DFT results

When HfSiO4 (I41/amd) is measured, the thermal conductivity is 11 W/(m K) (polycrystal, 295 K). Within Boltzmann equation in PET-MAD, on a structure that the potential relaxed and DFT didn't, HfSiO4 (I41/amd) (temperature: 300) is found to have a directionally averaged lattice contribution to the thermal conductivity at 300 K (MLFF + BTE) of 21.48 W/(m K), a highest principal lattice thermal conductivity at 300 K from the Peierls–Boltzmann equation with a machine-learned force field of 26.93 W/(m K), a smallest eigenvalue of κ_lat (ML potential, phonon BTE, T = 300 K) of 18.76 W/(m K), a κL anisotropy (max/min) at 300 K from the phonon BTE with an ML potential of 1.44, a direction-averaged LTC in the isotopically pure limit at 300 K (MLP-based phonon BTE) of 21.65 W/(m K) and a mean relative phonon linewidth at 300 K (BTE, machine-learning potential) of 0.95 %. Within Boltzmann equation in PET-MAD, on a structure that the potential relaxed and DFT didn't, CdCuGe3As5 (#9) (temperature: 300) (remark: without scattering by electrons) is found to have a directionally averaged lattice contribution to the thermal conductivity at 300 K (MLFF + BTE) of 5.47 W/(m K) and a direction-averaged LTC in the isotopically pure limit at 300 K (MLP-based phonon BTE) of 5.54 W/(m K). Within Boltzmann equation in PET-MAD, on a structure that the potential relaxed and DFT didn't, Cu6BaO4 (#60) (temperature: 300) is found to have a directionally averaged lattice contribution to the thermal conductivity at 300 K (MLFF + BTE) of 1.02 W/(m K), a highest principal lattice thermal conductivity at 300 K from the Peierls–Boltzmann equation with a machine-learned force field of 1.23 W/(m K), a smallest eigenvalue of κ_lat (ML potential, phonon BTE, T = 300 K) of 0.91 W/(m K), a κL anisotropy (max/min) at 300 K from the phonon BTE with an ML potential of 1.35, a direction-averaged LTC in the isotopically pure limit at 300 K (MLP-based phonon BTE) of 1.02 W/(m K) and a mean relative phonon linewidth at 300 K (BTE, machine-learning potential) of 3.44 %. K2BaNi3O6 (P-1) (temperature: 300) was studied in Boltzmann equation in PET-OMat, on a structure that the potential relaxed and DFT didn't, where its directionally averaged lattice contribution to the thermal conductivity at 300 K (MLFF + BTE) equals 1.86 W/(m K), its direction-averaged LTC in the isotopically pure limit at 300 K (MLP-based phonon BTE) equals 1.86 W/(m K), its mean relative phonon linewidth at 300 K (BTE, machine-learning potential) equals 4.64 %, its fractional contribution of the wave-like channel to κph at T = 300 K from the BTE using a machine-learning potential (MLP) equals 27.59 %, its four-phonon scattering rate normalized to the total rate for heat-carrying phonons at 300 K (BTE with MLP force constants) equals 6.2 % and its MLIP-BTE mean free path Λ50 at 50% thermal conductivity accumulation at 300 K equals 11.7 nm. Experimentally, ZnSnP2 (I-42d) has a thermal conductivity of 4.2 W/(m K) (polycrystal, 300 K, flash thermal diffusivity). ZnSnP2 (I-42d) (temperature: 300) was studied in Boltzmann equation in PET-MAD, on a structure that the potential relaxed and DFT didn't, where its directionally averaged lattice contribution to the thermal conductivity at 300 K (MLFF + BTE) equals 35.23 W/(m K), its highest principal lattice thermal conductivity at 300 K from the Peierls–Boltzmann equation with a machine-learned force field equals 35.38 W/(m K), its smallest eigenvalue of κ_lat (ML potential, phonon BTE, T = 300 K) equals 34.93 W/(m K), its κL anisotropy (max/min) at 300 K from the phonon BTE with an ML potential equals 1.01, its direction-averaged LTC in the isotopically pure limit at 300 K (MLP-based phonon BTE) equals 40.35 W/(m K) and its mean relative phonon linewidth at 300 K (BTE, machine-learning potential) equals 0.43 %. Within Boltzmann equation in PET-MAD, on a structure that the potential relaxed and DFT didn't, Sc6WO12 (R-3) (temperature: 300) is found to have a directionally averaged lattice contribution to the thermal conductivity at 300 K (MLFF + BTE) of 2.53 W/(m K), a highest principal lattice thermal conductivity at 300 K from the Peierls–Boltzmann equation with a machine-learned force field of 2.61 W/(m K), a smallest eigenvalue of κ_lat (ML potential, phonon BTE, T = 300 K) of 2.36 W/(m K), a κL anisotropy (max/min) at 300 K from the phonon BTE with an ML potential of 1.11, a direction-averaged LTC in the isotopically pure limit at 300 K (MLP-based phonon BTE) of 2.53 W/(m K) and a mean relative phonon linewidth at 300 K (BTE, machine-learning potential) of 3.42 %. Within Boltzmann equation in PET-OMat, on a structure that the potential relaxed and DFT didn't, Cu2NiV2O7 (R-3c) (temperature: 300) is found to have a directionally averaged lattice contribution to the thermal conductivity at 300 K (MLFF + BTE) of 2.35 W/(m K), a highest principal lattice thermal conductivity at 300 K from the Peierls–Boltzmann equation with a machine-learned force field of 2.35 W/(m K), a smallest eigenvalue of κ_lat (ML potential, phonon BTE, T = 300 K) of 2.35 W/(m K), a κL anisotropy (max/min) at 300 K from the phonon BTE with an ML potential of 1.00, a direction-averaged LTC in the isotopically pure limit at 300 K (MLP-based phonon BTE) of 2.36 W/(m K) and a mean relative phonon linewidth at 300 K (BTE, machine-learning potential) of 3.63 %. Within Boltzmann equation in PET-MAD, on a structure that the potential relaxed and DFT didn't, InRb2CsAs2 (#72) (temperature: 300) is found to have a directionally averaged lattice contribution to the thermal conductivity at 300 K (MLFF + BTE) of 0.36 W/(m K), a highest principal lattice thermal conductivity at 300 K from the Peierls–Boltzmann equation with a machine-learned force field of 0.50 W/(m K), a smallest eigenvalue of κ_lat (ML potential, phonon BTE, T = 300 K) of 0.26 W/(m K), a κL anisotropy (max/min) at 300 K from the phonon BTE with an ML potential of 1.89, a direction-averaged LTC in the isotopically pure limit at 300 K (MLP-based phonon BTE) of 0.36 W/(m K) and a fractional contribution of the wave-like channel to κph at T = 300 K from the BTE using a machine-learning potential (MLP) of 31.00 %. Ga6In5AuCs8 (#167) (temperature: 300) was studied in Boltzmann equation in PET-MAD, on a structure that the potential relaxed and DFT didn't, where its directionally averaged lattice contribution to the thermal conductivity at 300 K (MLFF + BTE) equals 0.31 W/(m K), its highest principal lattice thermal conductivity at 300 K from the Peierls–Boltzmann equation with a machine-learned force field equals 0.31 W/(m K), its smallest eigenvalue of κ_lat (ML potential, phonon BTE, T = 300 K) equals 0.31 W/(m K), its κL anisotropy (max/min) at 300 K from the phonon BTE with an ML potential equals 1.00, its direction-averaged LTC in the isotopically pure limit at 300 K (MLP-based phonon BTE) equals 0.31 W/(m K) and its mean relative phonon linewidth at 300 K (BTE, machine-learning potential) equals 4.75 %. LuRbO2 (#166) (temperature: 300) was studied in Boltzmann equation in PET-MAD, on a structure that the potential relaxed and DFT didn't, where its directionally averaged lattice contribution to the thermal conductivity at 300 K (MLFF + BTE) equals 9.36 W/(m K), its highest principal lattice thermal conductivity at 300 K from the Peierls–Boltzmann equation with a machine-learned force field equals 11.19 W/(m K), its smallest eigenvalue of κ_lat (ML potential, phonon BTE, T = 300 K) equals 5.70 W/(m K), its κL anisotropy (max/min) at 300 K from the phonon BTE with an ML potential equals 1.96, its direction-averaged LTC in the isotopically pure limit at 300 K (MLP-based phonon BTE) equals 9.44 W/(m K) and its mean relative phonon linewidth at 300 K (BTE, machine-learning potential) equals 1.93 %. HfGeO4 (Cmmm) (temperature: 300) was studied in Boltzmann equation in PET-MAD, on a structure that the potential relaxed and DFT didn't, where its directionally averaged lattice contribution to the thermal conductivity at 300 K (MLFF + BTE) equals 22.24 W/(m K), its highest principal lattice thermal conductivity at 300 K from the Peierls–Boltzmann equation with a machine-learned force field equals 26.23 W/(m K), its smallest eigenvalue of κ_lat (ML potential, phonon BTE, T = 300 K) equals 17.13 W/(m K), its κL anisotropy (max/min) at 300 K from the phonon BTE with an ML potential equals 1.53, its direction-averaged LTC in the isotopically pure limit at 300 K (MLP-based phonon BTE) equals 22.53 W/(m K) and its mean relative phonon linewidth at 300 K (BTE, machine-learning potential) equals 1.69 %. Within Boltzmann equation in PET-MAD, on a structure that the potential relaxed and DFT didn't, Bi3SbO7 (#2) (temperature: 300) is found to have a directionally averaged lattice contribution to the thermal conductivity at 300 K (MLFF + BTE) of 1.33 W/(m K), a highest principal lattice thermal conductivity at 300 K from the Peierls–Boltzmann equation with a machine-learned force field of 1.77 W/(m K), a smallest eigenvalue of κ_lat (ML potential, phonon BTE, T = 300 K) of 0.91 W/(m K), a κL anisotropy (max/min) at 300 K from the phonon BTE with an ML potential of 1.95, a direction-averaged LTC in the isotopically pure limit at 300 K (MLP-based phonon BTE) of 1.33 W/(m K) and a mean relative phonon linewidth at 300 K (BTE, machine-learning potential) of 5.42 %. Pb2Fe2Si2O9 (Pbam) (temperature: 300) was studied in Boltzmann equation in PET-OMat, on a structure that the potential relaxed and DFT didn't, where its directionally averaged lattice contribution to the thermal conductivity at 300 K (MLFF + BTE) equals 1.75 W/(m K), its highest principal lattice thermal conductivity at 300 K from the Peierls–Boltzmann equation with a machine-learned force field equals 2.20 W/(m K), its smallest eigenvalue of κ_lat (ML potential, phonon BTE, T = 300 K) equals 1.36 W/(m K), its κL anisotropy (max/min) at 300 K from the phonon BTE with an ML potential equals 1.62, its direction-averaged LTC in the isotopically pure limit at 300 K (MLP-based phonon BTE) equals 1.75 W/(m K) and its mean relative phonon linewidth at 300 K (BTE, machine-learning potential) equals 3.20 %. Within Boltzmann equation in PET-MAD, on a structure that the potential relaxed and DFT didn't, CsCdAsTe3 (Pmn21) (temperature: 300) is found to have a directionally averaged lattice contribution to the thermal conductivity at 300 K (MLFF + BTE) of 0.37 W/(m K), a highest principal lattice thermal conductivity at 300 K from the Peierls–Boltzmann equation with a machine-learned force field of 0.39 W/(m K), a smallest eigenvalue of κ_lat (ML potential, phonon BTE, T = 300 K) of 0.35 W/(m K), a κL anisotropy (max/min) at 300 K from the phonon BTE with an ML potential of 1.11, a direction-averaged LTC in the isotopically pure limit at 300 K (MLP-based phonon BTE) of 0.37 W/(m K) and a mean relative phonon linewidth at 300 K (BTE, machine-learning potential) of 3.50 %. BeRuSi (#107) (temperature: 300, grain: 20) was studied in Boltzmann equation in PET-MAD, on a structure that the potential relaxed and DFT didn't (remark: without scattering by electrons), where its directionally averaged lattice contribution to the thermal conductivity at 300 K (MLFF + BTE) equals 17.15 W/(m K), its highest principal lattice thermal conductivity at 300 K from the Peierls–Boltzmann equation with a machine-learned force field equals 19.69 W/(m K), its smallest eigenvalue of κ_lat (ML potential, phonon BTE, T = 300 K) equals 15.89 W/(m K), its κL anisotropy (max/min) at 300 K from the phonon BTE with an ML potential equals 1.24, its direction-averaged LTC in the isotopically pure limit at 300 K (MLP-based phonon BTE) equals 18.61 W/(m K) and its 300 K lattice thermal conductivity (LTC) along a from the Peierls–Boltzmann equation using a machine-learned potential equals 15.89 W/(m K). SnGeSi4 (#164) (temperature: 300) was studied in Boltzmann equation in PET-MAD, on a structure that the potential relaxed and DFT didn't, where its directionally averaged lattice contribution to the thermal conductivity at 300 K (MLFF + BTE) equals 36.41 W/(m K), its highest principal lattice thermal conductivity at 300 K from the Peierls–Boltzmann equation with a machine-learned force field equals 45.00 W/(m K), its smallest eigenvalue of κ_lat (ML potential, phonon BTE, T = 300 K) equals 19.23 W/(m K), its κL anisotropy (max/min) at 300 K from the phonon BTE with an ML potential equals 2.34, its direction-averaged LTC in the isotopically pure limit at 300 K (MLP-based phonon BTE) equals 40.40 W/(m K) and its mean relative phonon linewidth at 300 K (BTE, machine-learning potential) equals 0.32 %.